Calculated properties

Calculations on KMnVF6 (P312) with SCAN0 yield a computed band gap of 5.05 eV.

With DFT-LDA, we obtain for W₅Ta₃ (R32) a computed band gap of 0.00 eV.

With PBEsol+DMFT, we obtain for Ti₃HfSi₂C₆ (P3m1) (+1.6% uniaxial strain along [11-20]) a long-time d-shell moment in the paramagnet (maximum over sites) of 0.049 μB and a largest instantaneous d-electron local moment of 1.466 μB.

With PBEsol+DMFT, we obtain for TaTiP (Pnma) a long-time d-shell moment in the paramagnet (maximum over sites) of 0.058 μB, a largest instantaneous d-electron local moment of 1.612 μB and a mass enhancement m*/m of 1.064.

Calculations on Li4Sr4As3P (Pm) with mBJ yield a harmonic average of the effective mass of holes over crystal directions of 0.438 mₑ.

With HSE, we obtain for CSe₂ (Pa3̄) (at 1 GPa) an electron effective mass of 1.44 mₑ.

Calculations on Ga₃InP₂As₂ (P3m1) with AM05 yield a formation energy of -0.30 eV per atom.

With DFT-LDA, we obtain for Ir7Pt (Fmm2) a DOS within ~0.2 eV of EF of 1.231 states/eV per atom.

With BLYP, we obtain for SnFeMg (P4/nmm) (spins 90° spiral) a net magnetization of 0.00 μB per atom.

Calculations on FeCeGe₂ (Cmcm) with r²SCAN yield a formation energy of -0.38 eV per atom.

Calculations on Mg₂Sn₂PbTe₅ (I4mm) (+1% uniaxial strain along [110]) with DFT-LDA yield an E_strain of 1.150 meV atom⁻¹ and an applied uniaxial stress (σ > 0 for tension) of 1.225 GPa.

Calculations on Al₃Rh (P6₃/mmc) with HLE17 yield a DOS within ~0.2 eV of EF of 0.197 states/eV per atom.

With HSE, we obtain for Ga₄Cu₂S₆IBr (P1) (at 1.5 GPa) a volume per atom of 21.7 Å³/atom.

Calculations on In₂Pd₄LuMg (R3̄m) (-0.75% uniaxial strain along [0001]) with PET-MAD-S 1.6 (machine-learned potential) yield an E_strain of 0.540 meV atom⁻¹ and an applied uniaxial stress (σ > 0 for tension) of -1.275 GPa.

Calculations on CoNi2Sn (P4/mmm) with DFT-LDA yield a DOS within ~0.2 eV of EF of 1.266 states/eV per atom, an average Fermi velocity of 1.548 10⁵ m/s, a spin polarisation in the vicinity of the Fermi level of -48.92 % and a maximum atom-resolved spin moment of 0.624 μB.

Calculations on CN (P6₃mc) with MS-PBEl yield a computed band gap of 0.00 eV.

Calculations on Sn₂Cu₅Pd (Pmm2) with HSE yield a DOS within ~0.2 eV of EF of 0.233 states/eV per atom.

With PET-OMat-S (machine-learned potential), we obtain for Pb₂ZnMg₃S₄Se₂ (P1) (+1.5% biaxial strain in the (001) plane) an E_strain of 1.826 meV atom⁻¹ and an average in-plane stress (σxx + σyy)/2 (tensile > 0) of 0.734 GPa.

With Stillinger-Weber (force field), we obtain for ZnHgSe₂ (Cm) (-1.5% uniaxial strain along [11-20]) a volume per atom of 25.1 Å³/atom.

With GGA-PBEsol, we obtain for Al₄CuRu₃ (Cmmm) a DOS within ~0.2 eV of EF of 0.308 states/eV per atom.

With HSE06+BSE, we obtain for fcc Ar (Fm3̄m) a ground-state direct-exciton binding energy of 2.482 eV, a first bright exciton energy EX of 7.708 eV and a n(589 nm) with excitonic effects of 1.393. In experiments on it, the exciton binding energy is 2.08 eV (solid, 20 K, n = 1 exciton, including central cell correction, vacuum ultraviolet reflectance) and the refractive index is 1.29 (solid, 20 K).

Calculations on NiCo₇Ir₂ (P3m1) with PET-OMat-S (machine-learned potential) yield a lowest zone-centre optic mode frequency (negative when imaginary) of 41.14 cm⁻¹.

With SevenNet-0 (machine-learned potential), we obtain for PdV₂Ta₆ (Immm) (+1.5% uniaxial strain along [010]) (remark: doubtful: it relaxed to a cell whose proportions differ from the given one's by over 8%) a volume per atom of 17.1 Å³/atom.

With GGA-PBEsol, we obtain for Ni₂TaZrGe₄ (P4mm) a volume per atom of 15.1 Å³/atom.

With OFR2, we obtain for Hf4MoC2N3 (I4mm) a formation energy of -1.42 eV per atom.

With r²SCAN, we obtain for BiLaCa₂O₆ (C2/m) a transverse elastic wave velocity in the polycrystal of 2.909 km/s and a θD^el of 391.6 K.

With vdW-DF-cx, we obtain for Sn₅Ge₃O₈ (P4mm) (+2.4% biaxial strain in the (001) plane, other dimensions held) a computed smallest direct gap of 1.220 eV.

Calculations on AgCo₇ (P6̄m2) (+2.4% uniaxial strain along [11-20]) with GGA-PBEsol yield a lattice constant a of 5.041 angstrom, a c-axis lattice parameter of 4.020 angstrom, a ρ of 9.609 g cm⁻³, a mean nearest-neighbor separation of 2.444 angstrom, a min. Ag–1NN distance of 2.514 angstrom and a longest Ag bond length in the first coordination shell of 2.585 angstrom.

Calculations on InKTe (Cmcm) with MS0 yield a volume per atom of 37.2 Å³/atom.

Calculations on PbSr₂O₄ (P2₁/c) with r²SCAN yield a formation energy of -2.19 eV per atom. As measured, PbSr2O4 (Pbam) has a formation enthalpy of -1565 kJ/mol (powder, 298.15 K, isoperibol solution calorimetry in 6M HCl).

With PBEsol+DMFT, we obtain for SnGa₂Rh₂ (P3̄m1) a long-time d-shell moment in the paramagnet (maximum over sites) of 0.029 μB, a largest instantaneous d-electron local moment of 1.141 μB and a mass enhancement m*/m of 1.061.

With r²SCAN, we obtain for ZrSeTe (I2₁2₁2₁) (+0.5% uniaxial strain along [010]) a strong optical absorption onset E_onset at 10 μm⁻¹ of 1.933 eV, a reflectance (589 nm) of 30.00 %, a refractive index n (λ = 589 nm) of 3.341, a 589 nm extinction coefficient of 0.496, a refractive index n (λ = 193 nm) of 1.538 and a 193 nm extinction coefficient of 1.149.